DFT results

Crystal	Symmetry	Case	Functional	Result	experiment
PtCu₃Al₃	R3m	-	r2SCAN meta-GGA	lattice constant a 2.785 Å; lattice constant c 43.09 Å; density 8.031 g/cm³; mean distance to the nearest neighbour 2.548 Å	-
FeN₃O₃Br	P6₃mc	at 3 GPa	HSE06+D3	lattice constant a 6.924 Å; lattice constant c 5.932 Å; density 3.044 g/cm³; mean distance to the nearest neighbour 1.359 Å; shortest distance from Fe to its first shell of neighbours 1.648 Å; longest distance from Fe to its first shell of neighbours 1.648 Å	-
Zr₃Pd₂Ni₂P₄	Pm	-	r2SCAN meta-GGA	lattice constant a 6.461 Å; lattice constant b 3.768 Å; lattice constant c 7.143 Å; density 6.952 g/cm³; mean distance to the nearest neighbour 2.407 Å; β of the conventional cell 91.54 °	-
WReSeS₃	-	2D sheet	r2SCAN meta-GGA	lattice constant a 3.182 Å; lattice constant b 5.626 Å; mean distance to the nearest neighbour 2.409 Å; height between the outermost atoms 3.263 Å	-
1T-vanadium disulfide	-	at 1.5 GPa	r2SCAN+D3(BJ)	lattice constant a 3.161 Å; lattice constant c 5.657 Å; density 3.904 g/cm³; mean distance to the nearest neighbour 2.328 Å; shortest distance from S to its first shell of neighbours 2.328 Å; longest distance from S to its first shell of neighbours 2.328 Å	VS2 (octahedral, P-3m1) at ambient pressure: a = 3.29, c = 5.66 Å (metal-rich sample)
inverse perovskite Sr₃SnO	-	-	r2SCAN meta-GGA	lattice constant a 5.153 Å; density 4.826 g/cm³; mean distance to the nearest neighbour 2.790 Å	a = 5.12 Å (perovskite type, X-ray diffraction), density 4.78 g/cm³ (perovskite type)
tungsten mononitride	P6₃mc	started as P63mc	GGA-PBEsol	lattice constant a 5.681 Å; lattice constant c 5.732 Å; density 16.41 g/cm³; mean distance to the nearest neighbour 2.156 Å; shortest distance from W to another atom 2.148 Å	WN (phase not stated): density 15940 kg/m³
Na6ZnSn2	C2/m	-	r2SCAN meta-GGA	lattice constant a 9.988 Å; lattice constant b 5.442 Å; lattice constant c 9.306 Å; density 2.923 g/cm³; mean distance to the nearest neighbour 2.959 Å; β of the conventional cell 98.08 °	a = 10.077, b = 5.473, c = 9.316 Å (single crystal, 293 K, single-crystal X-ray diffraction, on the paper's own axes)
H₂MnO₂	C2/m	-1% biaxial strain in the (001) plane	rev-vdW-DF2	lattice constant a 5.664 Å; lattice constant b 3.284 Å; lattice constant c 4.661 Å; density 3.407 g/cm³; mean distance to the nearest neighbour 1.220 Å; shortest distance from H to its first shell of neighbours 0.980 Å	unstrained H2MnO2 (P-3m1): density 3.26 g/cm³ (298 K)
LaCoSb₂	P4/nmm	-	GGA-PBEsol	lattice constant a 4.346 Å; lattice constant c 9.929 Å; density 7.815 g/cm³; mean distance to the nearest neighbour 2.836 Å	-
Pt₃SeS₅	R3	-	r2SCAN+D3(BJ)	lattice constant a 6.199 Å; lattice constant c 15.39 Å; density 8.023 g/cm³; mean distance to the nearest neighbour 2.399 Å	-
Ra2LaOsO6	Fm-3m	-	r2SCAN meta-GGA	lattice constant a 8.682 Å; density 8.903 g/cm³; mean distance to the nearest neighbour 2.238 Å; shortest distance from Os to its first shell of neighbours 1.981 Å; longest distance from Os to its first shell of neighbours 1.981 Å	-
GeAs₂Te₄	R-3m	+2% uniaxial strain along [11-20]	rev-vdW-DF2	lattice constant a 4.135 Å; lattice constant c 39.22 Å; density 6.215 g/cm³; mean distance to the nearest neighbour 2.902 Å; shortest distance from As to its first shell of neighbours 2.855 Å; longest distance from As to its first shell of neighbours 3.028 Å	unstrained GeAs2Te4 (trigonal, R-3m): a = 4.083, c = 40.38 Å, density 6.26 g/cm³ (X-ray density)
TiMnTe₄	C2/m	+0.8% biaxial strain in the (100) plane	r2SCAN+rVV10	lattice constant a 14.31 Å; lattice constant b 3.884 Å; lattice constant c 6.662 Å; density 6.199 g/cm³; mean distance to the nearest neighbour 2.740 Å; shortest distance from Mn to its first shell of neighbours 2.729 Å	-
Au₂InGa₂	P6₃/mmc	+1% uniaxial strain along [0001]	r2SCAN meta-GGA	lattice constant a 4.204 Å; lattice constant c 13.21 Å; density 10.64 g/cm³; mean distance to the nearest neighbour 2.669 Å; shortest distance from Au to its first shell of neighbours 2.624 Å; longest distance from Au to its first shell of neighbours 2.971 Å	unstrained Au2InGa2 (P63/mmc): a = 4.205, c = 12.967 Å (powder X-ray diffraction)
Hf₆SnBi₂	P-62m	-1.5% uniaxial strain along [0001]	r2SCAN meta-GGA	lattice constant a 7.686 Å; lattice constant c 3.984 Å; density 13.10 g/cm³; mean distance to the nearest neighbour 2.905 Å; shortest distance from Bi to its first shell of neighbours 2.926 Å; longest distance from Bi to its first shell of neighbours 3.083 Å	-